DFT results

Task: estimate the r2SCAN result for B2 Cu2 S3 Se1 (space group C2, monoclinic) (under biaxial strain of +2% in the (001) plane).
Answer: average volume per atom 15 Å³ per atom

Q: What does OFR2 give for C5 Si2 Ta2 Zr1 (space group P3m1, trigonal)?
A: The average volume per atom is 13 Å³ per atom.

Q: What does AM05 give for Ba1 Cu2 Ge1 S4 (space group P3_121, trigonal)?
A: The average volume per atom is 21 Å³ per atom.
Measurements on Ba1 Cu2 Ge1 S4 (P31) find a volume of 21.65 Å³/atom (diffraction).

Q: What does HSE06 give for As1 Ca2 Mg1 N1 (space group P4/mmm, tetragonal)?
A: The average volume per atom is 19 Å³ per atom.

Task: estimate the PBEsol result for H2 Pt1 Sr1 (space group R-3m, rhombohedral).
Answer: average volume per atom 16 Å³ per atom

Q: What does LAK give for Ba3Mg3AsN2H3 (space group R3)?
A: The average volume per atom is 19 Å³ per atom.

Q: What does PBEsol give for Hf1 Mg1 N2 (space group P3m1, trigonal)?
A: The average volume per atom is 12 Å³ per atom.

Q: What does PBEsol give for VF3 (space group Pm-3m)?
A: The average volume per atom is 14 Å³ per atom.
When VF3 (R-3c) is measured, the volume is 12.95 Å³/atom (diffraction).

Task: estimate the r2SCAN result for Cu1 Mg4 Pd1 (space group I422, tetragonal).
Answer: average volume per atom 18 Å³ per atom

Task: estimate the PET-OMAD-S (machine-learned potential) result for Be3 Hg1 S3 Se1 (space group R3m, rhombohedral).
Answer: average volume per atom 17 Å³ per atom

Q: What does r2SCAN+SOC give for Al1 Nb6 W1 (space group Cmmm, orthorhombic)?
A: The average volume per atom is 17 Å³ per atom.

Task: estimate the r2SCAN result for Pd9InSb2 (space group P-3m1).
Answer: average volume per atom 16 Å³ per atom

Q: What does r2SCAN+rVV10+SOC give for Ir7 Ni1 Ta4 (space group C2/m, monoclinic)?
A: The average volume per atom is 15 Å³ per atom.

Task: estimate the PET-OMat-S (machine-learned potential) result for Bi2 O5 Zr1 (space group Cmc2_1, orthorhombic).
Answer: average volume per atom 17 Å³ per atom

Task: estimate the PBEsol result for Co1 Ga1 Ni2 (space group P4/mmm, tetragonal).
Answer: average volume per atom 11 Å³ per atom

Task: estimate the r2SCAN result for Sr2IrPdN2 (space group Pmmm).
Answer: average volume per atom 19 Å³ per atom

Task: estimate the r2SCAN+SOC result for beta-WP2 (under biaxial strain of -1% in the (001) plane).
Answer: average volume per atom 15 Å³ per atom
When unstrained WP2 (Cmc21) is measured, the volume is 14.64 Å³/atom (diffraction).

Task: estimate the optPBE-vdW result for Ag1 Ni1 O2 (space group P2/m, monoclinic).
Answer: average volume per atom 12 Å³ per atom
When Ag1 Ni1 O2 (R-3m) is measured, the volume is 11.45 Å³/atom (diffraction).

Task: estimate the LDA result for K1 La1 O6 Ti2 (space group C2/m, monoclinic).
Answer: average volume per atom 16 Å³ per atom

Task: estimate the PBEsol result for Ni1 Si1 Ti1 (space group P-62m, hexagonal).
Answer: average volume per atom 13 Å³ per atom
In the lab, Ni1 Si1 Ti1 (Pnma) shows a volume of 13.19 Å³/atom (diffraction).

Q: What does HSE06+D3(BJ) give for Mg1 Se4 Tl2 (space group R-3m, rhombohedral)?
A: The average volume per atom is 27 Å³ per atom.

Task: estimate the Tersoff (force field) result for Ge1 Si1 (space group P-4m2, tetragonal) ([100] axis strained uniaxially by +1%).
Answer: average volume per atom 21 Å³ per atom

Task: estimate the r2SCAN+rVV10 result for Ge3 Sn1 Te4 (space group P3m1, trigonal).
Answer: average volume per atom 32 Å³ per atom

Q: What does PBEsol give for orthorhombic Ag3Sn?
A: The average volume per atom is 18 Å³ per atom.
As measured, it has a volume of 18.49 Å³/atom (diffraction).